Within DFT (PBEsol), KLaO6Ti2 in P4/mmm, no. 123 is found to have a volume of 11.8 Å³ per atom.

Within PET-OMat-S (machine-learned potential), TaNbNi2Al4 in Cm is found to have a volume of 14.8 Å³ per atom.

Within GFN1-xTB (tight binding), C3GeSi3Sn in P3m1, no. 156 is found to have a volume of 14.3 Å³ per atom.

Au4IN in I-4m2, no. 119 was studied in DFT (PBEsol), where its volume equals 19.1 Å³ per atom.

Within PBE+U, O6Sn2Sr2V in Cmce, no. 64 is found to have a volume of 16.2 Å³ per atom.

Cr2LaO6Y in R3, no. 146 ([0001] axis strained uniaxially by -1%) was studied in DFT (PBE), where its volume equals 11.4 Å³ per atom.

Within SevenNet-0 (machine-learned potential), CaLaO6Ti2 in Fm-3m, no. 225 is found to have a volume of 12.1 Å³ per atom.

Within DFT (PBEsol), NiCu2Zn in P4/mmm is found to have a volume of 11.4 Å³ per atom. Measurements on NiCu2Zn (P4/mmm) find a volume of 12.01 Å³/atom (diffraction).

Within GFN1-xTB (tight binding), Co2NiRuSi8 in P4/mmm, no. 123 (under an applied pressure of 2 GPa) (remark: doubtful: it relaxed to a cell whose proportions differ from the given one's by over 8%) is found to have a volume of 14.5 Å³ per atom.

Within DFT (PBEsol), BaCdFP in P4/nmm, no. 129 is found to have a volume of 21.6 Å³ per atom.

Al2CoCu in P4/mmm, no. 123 was studied in EAM (force field), where its volume equals 13.4 Å³ per atom.

AuIn2Sb2 in P-1 (+1.5% biaxial strain in the (001) plane) was studied in DFT (PBEsol), where its volume equals 25.0 Å³ per atom.